DFT results

Cd₂ZrO₄ (Pbam) / HSE / calculated minimum direct energy gap: 3.019 eV
SrPb₂O₂Cl₂ (C2/m) / vdW-DF-cx / incompressibility: 27 GPa
Cd₂BaP₂ (I4/mmm) / r²SCAN / volume per atom: 25.0 Å^3/atom
CsLaO2 (R3m) / GGA-PBEsol / heat of formation: -2.65 eV atom⁻¹
Al₃NPAs (Imm2), at 5 GPa / BLYP / calculated minimum direct energy gap: 0.662 eV
MgZn₂SeTe₂ (P3m1) / LDA / heat of formation: -0.59 eV atom⁻¹
Sc₄NO₃ (Pm-3m) / HSE / density of states N(E) averaged over approximately EF ± 0.2 eV: 0.248 states/eV per atom / shear modulus (VRH average): 139.2 GPa / aggregate Young's modulus Y (VRH): 339.9 GPa / C11: 428.6 GPa / C12: 89.62 GPa / C44: 122.1 GPa
Ta₆WPt (I4/mmm) / HSE / calculated band gap: 0.00 eV
Pd (R-3m) / GGA-PBEsol / volume per atom: 14.6 Å^3/atom; vs measured: Pd (Fm-3m): volume = 14.71 Å³/atom (diffraction)
Y₆In₂O (Fm-3m) / r²SCAN / Poisson's ratio from the Hill-averaged bulk and shear moduli: 0.274 / polycrystalline longitudinal elastic wave velocity vl: 4.407 km s⁻¹ / speed of sound (shear waves, polycrystal): 2.458 km s⁻¹ / elastic Debye temperature θD: 277.6 K
GaVO4 (C2/m) / GGA-PBEsol / calculated band gap: 2.25 eV
Mo₂RuNi (Pmm2) / PET-OMat-S (machine-learned potential) / heat of formation: 0.02 eV atom⁻¹